Zn$_2$Pb$_3$MgTe$_6$ in P3m1 | rSCAN | mean atomic volume 37.3 Å³ per atom
BaHfIr6Si4 in P6/mmm | DFT-r2SCAN (remark: doubtful: it includes the strain energy of another functional's geometry) | formation energy from the elements -0.65 eV per atom
ZnSiN$_2$ in R3m, (0001) plane strained biaxially by -1.6% | PET-OMAD-S (machine-learned potential) | mean atomic volume 10.2 Å³ per atom
Sn$_2$Na in Fd$\bar{3}$m | DFT-PBE | relative total energy (I4/mmm phase taken as zero) 145.9 meV atom⁻¹
SnO in Pmn21, at 2 GPa | rVV10 | distance from Sn to its farthest first-shell neighbor 2.197 Å | relative volume change -7.980 %
Sr2ZrTiO6 in P4/mmm | LAK (remark: doubtful: it includes the strain energy of another functional's geometry) | formation energy from the elements -3.55 eV per atom
Pb$_2$Pd in I4/mcm | DFT-PBE | mean atomic volume 24.4 Å³ per atom [observed: volume = 22.95 Å³/atom (diffraction)]
HfZr3O8 in P-4m2 | DFT-PBE | a-axis lattice constant 3.610 Å | cell length c 10.51 Å | density ρ 7.034 g/cm^3 | mean nearest-neighbour (NN) spacing 2.074 Å | shortest Zr–neighbor distance in the first coordination shell 2.073 Å | distance from Zr to its farthest first-shell neighbor 2.075 Å